Calculated properties

Formula & Space group & Case & Theory & Remark & Computed least direct gap [eV] & measured \\
\hline
Cs$_2$Hg$_6$S$_7$ & P4$_2$nm, tetragonal & geometry: r2SCAN-rVV10 & DD-RSH-CAM with spin-orbit coupling & - & 1.95 & band gap 1.61 eV \\
kesterite-type CZTS & - & structure from r2SCAN relaxation & DFT-HSE06 & - & 1.31 & - \\
CdCl2-type NiI2 & R-3m & - & HSE06+D3 & - & 2.50 & NiI2 (P-3m1): band gap 2.3 eV (film, 1 layer, scanning tunnelling spectroscopy) \\
Cs$_4$Ge(P$_2$Se$_6$)$_2$ & Pca2$_1$, orthorhombic & - & revPBE+D3 & - & 1.22 & - \\
rock-salt SrO & Fm-3m & - & DFT-PBEsol & - & 3.26 & smallest direct gap 5.79 eV (NaCl type, single crystal, 2 K, direct gap at X point) \\
cubic perovskite potassium niobate & - & - & HSEsol & - & 3.56 & - \\
Na$_2$ZnGe$_2$S$_6$ & Cc, monoclinic & - & HSEsol & - & 3.49 & band gap 3.25 eV \\
B1 calcium sulfide & - & - & revPBE & - & 3.31 & smallest direct gap 5.3 eV \\
matlockite-type strontium fluorochloride & P4/nmm, tetragonal & - & DFT (LDA) & - & 5.54 & - \\
forsterite (magnesium orthosilicate) & Pnma, orthorhombic & - & r²SCANh & - & 6.62 & band gap 8.8 eV (forsterite) \\
omeiite (OsAs$_2$) & - & structure from r2SCAN relaxation & G₀W₀@r²SCAN, plus r²SCAN's shift by spin-orbit coupling & - & 1.19 & - \\
Tl$_3$TaS$_4$ & I-43m, cubic & - & DFT-HSE06 & - & 3.43 & band gap 2.6 eV \\
cesium triborate (CsB$_3$O$_5$) & P2$_1$2$_1$2$_1$, orthorhombic & structure from r2SCAN relaxation & QSGW & - & 10.58 & optical gap 7.42 eV (absorption edge) \\
Cs$_2$Hg$_3$S$_4$ & Ibam, orthorhombic & geometry: r2SCAN-rVV10 & DFT-HSE06 & - & 2.90 & optical gap 2.8 eV (roughly, at an unstated temperature) \\
SnP$_2$S$_6$ & R3, rhombohedral & geometry: r2SCAN-rVV10 & evGW0 & - & 2.83 & - \\
β-magnesium molybdate & C2/m, monoclinic & - & r²SCAN0 & - & 6.52 & band gap 4.97 eV (single crystal, optical absorption edge) \\
PtAs2 & Pa-3 & - & B3LYP & - & 1.33 & - \\
RbTbSe$_2$ & R-3m, rhombohedral & geometry: r2SCAN-rVV10 & B3LYP & 4f levels left out & 3.90 & - \\
pyrite-type osmium disulfide & Pa-3, cubic & structure from r2SCAN relaxation & G₀W₀@HSE06 & - & 1.11 & - \\
orpiment (arsenic trisulfide) & - & - & PBE+D3 & - & 1.78 & As2S3 (phase not stated): smallest direct gap 2.8 eV (single crystal, absorption) \\
spinel CoCr2O4 & Fd-3m & - & B3LYP & - & 4.00 & band gap 2.5 eV (single crystal, 10 K, optical conductivity onset from reflectivity) \\
chalcopyrite silver gallium selenide & - & - & r²SCANh & - & 1.45 & band gap 1.83 eV \\
NaBa$_2$Cu$_3$S$_5$ & C2/m, monoclinic & - & vdW-DF-cx & - & 0.83 & - \\
vacancy-ordered double perovskite Cs2TeBr6 & Fm-3m & on the r2SCAN+rVV10 structure & G₀W₀@HSE06 & - & 3.84 & - \\